Simulation summary

Calculations on RbSbS2 (C2/c, no. 15) with r2SCAN meta-GGA yield an average volume per atom of 33.1 Å³/atom. As measured, RbSbS2 (P1) has a volume of 29.52 Å³/atom (diffraction).
With r2SCAN meta-GGA, we obtain for Hf9Re3PtSi (P6_3/mmc, no. 194) an average volume per atom of 19.4 Å³/atom.
Calculations on KP (P2_12_12_1, no. 19) with r2SCAN meta-GGA yield an average volume per atom of 27.9 Å³/atom. Experiment gives it a volume of 27.59 Å³/atom (diffraction).
With r2SCAN meta-GGA, we obtain for Na4Au3 (P6/mmm, no. 191) an average volume per atom of 21.7 Å³/atom.
With r2SCANh, we obtain for PbBi2O4Br2 (I4/mmm, no. 139) an average volume per atom of 18.7 Å³/atom.
Calculations on Mg2MnRh5B2 (P4/mbm, no. 127) with r2SCAN meta-GGA yield an average volume per atom of 12.8 Å³/atom.
With r2SCAN meta-GGA, we obtain for Ga2HfTe4 (R-3m, no. 166) an average volume per atom of 32.6 Å³/atom.
Calculations on K2Mn3V8O17 (P1, no. 1) with r2SCAN+U yield an average volume per atom of 12.4 Å³/atom.
Calculations on Na3CuF4 (Cm, no. 8) with r2SCAN+rVV10 yield an average volume per atom of 12.6 Å³/atom.
Calculations on TlAgF6 (P-1) with r2SCAN meta-GGA yield an average volume per atom of 15.2 Å³/atom.
With r2SCAN meta-GGA, we obtain for CdTiO3 (P-31c, no. 163) an average volume per atom of 11.9 Å³/atom. Experimentally, CdTiO3 (Pna21) has a volume of 11.03 Å³/atom (diffraction).
Calculations on Sc2ZrRhC4 (Immm) (no spin) with r2SCAN meta-GGA yield an average volume per atom of 11.8 Å³/atom.